Simulation summary

PbGe (space group P3m1)
functional: TASK
calculated band gap E$_{g}$: 0.00 eV

MgI$_{2}$ (space group I$\bar{4}$2d)
functional: HISS
calculated band gap E$_{g}$: 5.11 eV

Ga$_{2}$Al$_{3}$N$_{3}$P$_{2}$ (space group R3m), external pressure of 5 GPa
functional: HSE06
calculated band gap E$_{g}$: 0.00 eV

RbBiOTe (space group R3m)
functional: DD-RSH-CAM
calculated band gap E$_{g}$: 1.81 eV

Na4Au2PAs (space group Amm2)
functional: HSE06
calculated band gap E$_{g}$: 0.78 eV

Cd$_{3}$Zn$_{2}$S$_{5}$ (space group R3m)
functional: TASK
calculated band gap E$_{g}$: 2.76 eV

InGeS3 (space group P-31m)
functional: evGW@r²SCAN
calculated band gap E$_{g}$: 2.40 eV

MgTiRuIr (space group F-43m)
functional: HSE06
calculated band gap E$_{g}$: 0.00 eV

chalcopyrite AgAlSe$_{2}$, external pressure of 2 GPa
functional: HSE06
calculated band gap E$_{g}$: 2.41 eV
experiment: AgAlSe2 (I-42d) at ambient pressure: band gap 2.55 eV

In$_{2}$Bi$_{2}$Se$_{5}$ (space group P$\bar{3}$m1)
functional: HSE06+D3(BJ)
calculated band gap E$_{g}$: 0.00 eV

Al3BP4 (space group Pmm2)
functional: QSGW
calculated band gap E$_{g}$: 1.96 eV

SrZnO$_{2}$ (space group Cmcm)
functional: BLYP
calculated band gap E$_{g}$: 2.00 eV
experiment: SrZnO2 (Pnma): band gap 3.95 eV (nanostructure, optical absorption edge)

NiMoP$_{2}$ (space group P6$_{3}$/mmc)
functional: LDA
calculated band gap E$_{g}$: 0.00 eV

Sc2Ga3AlN6 (space group Cmmm)
functional: r²SCAN
calculated band gap E$_{g}$: 0.98 eV

ScInAlN$_{3}$ (space group P3m1)
functional: HSE06
calculated band gap E$_{g}$: 2.87 eV

AsF3 (space group Pna21)
functional: LDA
calculated band gap E$_{g}$: 5.12 eV

CsRb2Ir3S6 (space group Cm)
functional: MS-B86bl
calculated band gap E$_{g}$: 1.48 eV

AgAu$_{2}$SF$_{2}$ (space group Immm)
functional: LDA
calculated band gap E$_{g}$: 0.00 eV

BaCaLa2Au (space group P4/mmm)
functional: optB88-vdW
calculated band gap E$_{g}$: 0.00 eV

Sr$_{2}$MnO$_{2}$Cl$_{2}$ (space group I4/mmm)
functional: r²SCAN
calculated band gap E$_{g}$: 0.15 eV

CaYAgS$_{3}$ (space group C2/m)
functional: HSE06
calculated band gap E$_{g}$: 1.61 eV

Sr$_{2}$BiI (space group R$\bar{3}$m), lattice fixed to that of Ca$_{2}$BiI
functional: HSE06
calculated band gap E$_{g}$: 1.11 eV

RbLuS$_{2}$ (space group P6$_{3}$/mmc)
functional: HSE06
calculated band gap E$_{g}$: 3.39 eV
experiment: RbLuS2 (R-3m): band gap 4.0 eV (doped, band edge in photoluminescence excitation)

chalcopyrite AgInTe$_{2}$, external pressure of 2 GPa
functional: LDA (VWN)
remark: doubtful: the gap is so narrow that the bands may be crossed or inverted
calculated band gap E$_{g}$: 0.05 eV
experiment: AgInTe2 (I-42d) at ambient pressure: band gap 0.95 eV (300 K, thermal gap)

BeCuAgGeSe4 (space group I-4)
functional: HISS
calculated band gap E$_{g}$: 1.33 eV

SrInClBr$_{2}$ (space group P2$_{1}$/m)
functional: GW (G0W0@r²SCAN)
calculated band gap E$_{g}$: 4.74 eV

tau-MnAl, [100] axis strained uniaxially by +1%
functional: HSE06
calculated band gap E$_{g}$: 0.00 eV

HfSn$_{2}$S$_{4}$Se$_{2}$ (space group Cm)
functional: DD-r²SCANH
calculated band gap E$_{g}$: 1.38 eV

YRu2GeSi (space group I4mm), +1% biaxial strain in the (001) plane
functional: HSE12+SOC
calculated band gap E$_{g}$: 0.00 eV

YRhPb (space group P4/nmm)
functional: HSE03
calculated band gap E$_{g}$: 0.00 eV

GaGeIO$_{6}$ (space group P312), lattice fixed to that of GaPbIO$_{6}$
functional: GW (G0W0@r²SCAN)
calculated band gap E$_{g}$: 3.51 eV

CaGa$_{2}$O$_{4}$ (space group P2$_{1}$)
functional: HSE06
calculated band gap E$_{g}$: 4.80 eV